Compound  Symmetry  System  Method  Remark  Result  experiment
hcp magnesium  -  point defect Ag_Mg, doped with 4.17% silver  r2SCAN meta-GGA  -  density of states within about 0.4 eV of the Fermi level 0.340 states/eV per atom  -
Ba2FeTaO6  P4/mmm  -  DFT (PBE)  not the ground state  lattice constant a 4.026 Å; lattice constant c 8.488 Å  -
CdHgSTe  #8  -  Stillinger-Weber (force field)  -  bulk modulus 51 GPa  -
IrCoAl2  Fm-3m  (110) surface, 12.4 Å film  DFT (PBEsol)  -  density of states within about 0.2 eV of the Fermi level 0.412 states/eV per atom  -
HfZrAs4  Pmn21  (100) surface, 5.5 Å film  vdW-DF-C09  doubtful: it includes the strain energy of another functional's geometry  surface energy 1.58 J/m2  -
LuScTaNbO8  #3  -  MACE-MPA-0 (machine-learned potential)  -  energy of formation -3.33 eV/atom  -
gallium(II) sulfide  #160  nanosheet, 3 monolayers  r2SCAN+D3(BJ)  -  computed smallest direct gap 2.478 eV  bulk GaS (P63/mmc): smallest direct gap = 2.92 eV (modulated reflectance at room temperature)
potassium chloride  -  film, in (110) orientation,, ca. 11 Å thick, outermost potassium exchanged for rubidium  PBE0@PBE  -  computed band gap 6.23 eV  -
InAl3As4  Cm  -  DFT (PBEsol)  -  computed band gap 1.16 eV  -
CoFe (110) surface  #67  9.1 Å thick layer  WC  -  net moment 2.16 μB/atom  -
Y2TaNbO8  #2  -  DFT (PBE)  doubtful: the cell and its end members may not have kept one structure  energy of mixing from YNbO4 and YTaO4 in the P21/c structure 0.137 meV/atom  -
h-magnesium oxide (0001) surface  -  10.6 Å thick layer  DFT (PBE)  -  surface energy 0.78 J/m2  MgO (Fm-3m): mean surface energy = 1 J/m² (298 K, in vacuum or inert gas)
α-PbO2-type zinc fluoride  -  neutral point defect Va_F, 24-atom cell, F-rich growth conditions  r2SCAN+rVV10  doubtful: it includes the strain energy of another functional's geometry  defect formation energy 5.88 eV  -
SrHfBiSb5  #123  -  DFT-LDA  -  energy of formation -0.25 eV/atom  -
Zr2Ag  I4/mmm  (001) surface, 6.0 Å film  DFT (PBEsol)  -  density of states within about 0.2 eV of the Fermi level 1.782 states/eV per atom  -
TiSnF8  Cmmm  sheet, 2 layers  DFT-LDA  -  electron affinity 7.11 eV  -
tungsten disulfide  #194  nanosheet, 1-layer-thick film  r2SCAN+rVV10  -  cleavage energy 0.37 J/m2  -
WMoSi4  C2/m  (100) surface, 15.7 Å film  SevenNet-0 (machine-learned potential)  -  surface energy 1.16 J/m2  -
ThOs2Si2  #139  point defect Ru_Os, 1 out of 10  r2SCAN meta-GGA  -  density of states within about 0.4 eV of the Fermi level 0.447 states/eV per atom  -
ordered Ga0.5Al0.5N  #156  neutral point defect Va_Al, 36-atom supercell, elemental reference states  DFT (PBE)  -  defect formation energy 8.87 eV  -
ordered MoS0.5Se1.5  #156  neutral point defect Se_Mo (next to 6 Se), periodic cell with 24 atoms  GFN1-xTB (tight binding)  doubtful: it relaxed to a cell whose proportions differ from the given one's by over 8%  computed gap between filled and empty levels 0.128 eV  -
PbVO3  #99  point defect N_O (1-fold site), 1 out of 18  r2SCAN meta-GGA  -  net spin moment of the cell 1 μB; largest spin moment on one atom 0.959 μB  -
LiGdAg2  P4/mmm  -  PET-OMat-S (machine-learned potential)  -  volume 22.1 Å³/atom  -
TiSn2S4Se2  #164  neutral point defect Va_S (next to 3 Sn), 36-atom supercell, elemental reference states  DFT-LDA  doubtful: it includes the strain energy of another functional's geometry  defect formation energy 1.92 eV  -
Co2FeAl  Fm-3m  neutral Al vacancy, 32-atom cell, from the pure elements  PET-OMat-S (machine-learned potential)  -  defect formation energy 3.42 eV  -
GST124  -  nanosheet  DFT-LDA  doubtful  electron affinity 4.55 eV  -
TiVO4 (100) surface  #119  3.8 Å thick layer  DFT (PBE)  -  surface energy 0.40 J/m2  -
ordered CdSe0.75Te0.25  #8  point defect Sb_Cd (site 1 of 4), doped with 6.25% antimony  DFT (PBE)  -  lattice constant a 16.59 Å; lattice constant b 4.483 Å; lattice constant c 7.766 Å; mean distance from the doped site to its 4 nearest neighbours 2.908 Å; change in volume per atom 1.794 %  -
TaNb3N4O4  #8  -  vdW-DF-cx  -  volume 13.5 Å³/atom  -
PbSnS2  #38  -  DFT-LDA  -  volume 23.3 Å³/atom  -
GaSe  -  As substituting for Se in a sheet, 1 in 18  DFT (PBEsol)  -  net spin moment of the cell 1 μB; largest spin moment on one atom 0.160 μB  -
HfTaC2  #166  neutral point defect Va_C (next to 6 Hf), periodic cell with 32 atoms  SCAN  -  density of states within about 0.4 eV of the Fermi level 0.259 states/eV per atom  -